Calculated properties

trigonal divanadium carbide in P3̄m1, using the Nb₂C cell parameters / AM05 / average DOS within approximately ±0.2 eV of the Fermi level: 0.841 states/eV per atom / Fermi-surface average of vF: 1.866 10⁵ m/s
hexagonal Ru₃Mo in P6̄m2 / r2SCAN / mean atomic volume: 14.0 A^3/atom
LiNi2Si in Fm-3m / LDA / mean atomic volume: 9.9 A^3/atom
hexagonal AgLi in P6̄m2 / r2SCAN / mean atomic volume: 16.3 A^3/atom [expt.: AgLi (Pm-3m): volume = 15.90 Å³/atom (diffraction)]
cubic beryllium carbide in Fm3̄m, +1.6% [111] uniaxial strain, lateral dimensions fixed / PBE / calculated E_gap: 1.15 eV
tetragonal yttrium tantalate in I4̄m2 / PBEsol (remark: without LO-TO splitting) / highest optical phonon frequency at Γ: 708 1/cm [expt.: YTaO4 (M fergusonite (monoclinic)): highest zone-centre phonon = 825 cm⁻¹ (Raman-active modes only, Raman spectroscopy)]
trigonal Ti₂HfC₃ in P3̄m1 / r2SCAN / formation energy: -1.03 eV atom⁻¹
3R-silver indium oxide / PBEsol / crystal density: 7.255 g cm⁻³ / average nearest-neighbor distance: 2.093 Å / lattice parameter a: 3.275 Å / unit-cell parameter c: 18.83 Å / avg. NN distance at the Ag site (2 neighbors): 2.066 Å [expt.: a = 3.276, c = 18.875 Å (3-layer polytype, powder X-ray diffraction)]